| Compound | Symmetry | Theory | Calculated E_g [eV] | expt. |
|---|---|---|---|---|
| RbMgCd3Sb3 | Pmm2 | HSE06 | 0.5 | - |
| C₁₄H₁₈ClNO₃ | No. 2 | HSE06 | 3.5 | - |
| Y6P2TeSe3 | C2/m | HSE06 | 0.0 | - |
| PtMgO₃ | No. 63 | HSE06 | 3.3 | - |
| AuLaTe₂ | No. 6 | HSE06 | 0.5 | - |
| Sr₂RbSbO₅ | No. 71 | HSE06 | 4.2 | - |
| SrCaLaBiO6 | Pc | HSE06 | 3.9 | - |
| Cs3Cd(NO3)I4 | Pnma | HSE06 | 4.2 | - |
| CrZnN₂ | No. 122 | HSE06 | 1.0 | - |
| AmFeMnBiO₆ | No. 4 | r²SCAN+U | 0.5 | - |
| Ti4O | Pmmm | r2SCAN | 0.0 | - |
| ZnCrO4 | Cmcm | HSE06 | 3.4 | - |
| reidite (ZrSiO₄) | - | GW (G0W0 from r²SCAN) | 6.7 | ZrSiO4 (I41/amd): band gap 7.1 eV (estimate from synchrotron-excited luminescence spectra) |
| Co₆MgAs₂P₂ | No. 38 | HSE06 | 0.0 | - |
| PaNiBa₂O₆ | No. 225 | HSE06 | 0.0 | - |
| C10H10N12O2Zn | P21/c | HSE06 | 4.0 | - |